Lattice constant c: theory against experiment

PbFCl-type CaFBr: measured: 8.051 Å (PbFCl type) | calculated: PBEsol 8.062 Å
stannite Cu2CdSnSe4: measured: 11.404 Å (stannite, ceramic, 300 K, powder XRD); 11.394 Å (stannite, 300 K) | calculated: revPBE+D3 11.35 Å; PBE0 11.49 Å; HSE06 11.5 Å; B3LYP 11.73 Å; PBE 11.61 Å; MS2 11.48 Å; AM05 11.45 Å; PBEsol 11.4 Å
defect chalcopyrite ZnAl2Se4: measured: 10.9 Å (chalcopyrite type); 10.889 Å (X-ray diffraction); 10.8 Å (defect chalcopyrite, 298 K); 10.89 Å (powder X-ray diffraction) | calculated: PBEsol 10.83 Å; r²SCAN 10.89 Å; PBE 10.98 Å
NbGa3 (I4/mmm): measured: 8.74 Å (TiAl3 type); 8.73 Å (TiAl3 type) | calculated: r²SCAN 8.721 Å; PBE 8.796 Å; PBEsol 8.677 Å
ThCl4 (I41/a): measured: 12.924 Å (α (tetragonal)) | calculated: HSE06 12.88 Å
Sr5Al9 (R-3m): measured: 35.71 Å (diffraction) | calculated: PBE 35.72 Å
K5AuAs2 (P63/mmc): measured: 19.216 Å (single crystal, single-crystal X-ray diffraction) | calculated: PBEsol 19.16 Å
Dy7Co4InGe12 (P4/m): measured: 4.178 Å (293 K, diffraction) | calculated: PBE 4.207 Å
ilmenite NaNbO3: measured: 15.611 Å (diffraction); 15.649 Å (time-of-flight powder neutron diffraction) | calculated: PBEsol 15.61 Å; r²SCAN 15.54 Å; PBE 15.86 Å
delafossite CuInO2 (R-3m): measured: 17.388 Å (delafossite) | calculated: AM05 17.29 Å; HSE06 17.34 Å; PBE 17.48 Å; r²SCAN+rVV10 17.3 Å; PBEsol 17.31 Å; r²SCAN+D3 17.3 Å; PBE0 17.33 Å; revPBE+D3 17.54 Å
MnI2 (P-3m1): measured: 6.829 Å (CdI2 type, 298 K); 6.82 Å (CdI2 type); 6.83 Å (CdI2 type (C6)); 6.834 Å (hexagonal) | calculated: MS2 7.212 Å; PBE 7.743 Å; r²SCAN+U+rVV10 6.843 Å; PBEsol 6.875 Å; HSE06 7.632 Å; LDA 6.549 Å; r²SCAN0 7.138 Å; optB88-vdW 6.794 Å
CsV2S2O (P4/mmm): measured: 7.479 Å (X-ray diffraction) | calculated: r²SCAN 7.581 Å
Sb4Te3 (R-3m): measured: 83.564 Å (293 K, diffraction) | calculated: r²SCAN+rVV10 84.54 Å; r²SCAN+D3(BJ) 84.05 Å; rVV10 84.54 Å
ZrTiAs (I4/mmm): measured: 14.802 Å (La2Sb type) | calculated: r²SCAN 14.86 Å
CaMn2P2 (P-3m1): measured: 6.847 Å (trigonal CaAl2Si2-type, 293 K, single crystal XRD); 6.856 Å (trigonal CaAl2Si2-type, single crystal, 300 K, single-crystal XRD) | calculated: r²SCAN 6.808 Å
BaBi2Ta2O9 (I4/mmm): measured: 25.487 Å (layered perovskite, powder X-ray diffraction); 25.5 Å; 25.587 Å (diffraction); 25.568 Å (Aurivillius, tetragonal) | calculated: r²SCAN 24.8 Å